- BaMnGe [P4/nmm], -3% biaxial strain in the (100) plane: r2SCAN density of electronic states g(E) within roughly 0.2 eV on either side of the Fermi level 0.572 states/eV per atom, spin polarization near the Fermi level 0.32 %, largest on-site spin moment 4.105 μ_B, E_strain 9.509 meV/atom, average of the two in-plane principal stresses (tension taken as positive) -1.685 GPa [observed: unstrained BaMnGe (P4/nmm): ordered moment = 3.7 μB (for Mn, by neutron diffraction)]
- rhombohedral MoNbVP3 [R3], +1.6% biaxial strain in the (0001) plane: HSE06 density of electronic states g(E) within roughly 0.2 eV on either side of the Fermi level 0.389 states/eV per atom, E_strain 6.481 meV/atom, average of the two in-plane principal stresses (tension taken as positive) 4.554 GPa